Calculated properties

- NbS (P$\bar{6}$m2, no. 187), +1% biaxial strain in the (10-10) plane: PET-MAD-S 1.6 (machine-learned potential) cell volume per atom 16.0 A^3/atom [measured: unstrained NbS (P-6m2): volume = 15.55 Å³/atom (diffraction)]
- Co3Al2Si (P4/mmm), spins ferromagnetic: DFT (LDA) density of states within about 0.4 eV of the Fermi energy 0.613 states/eV per atom, spin polarization near E$_F$ 3.32 %, largest atomic spin magnetic moment 0.332 Bohr magnetons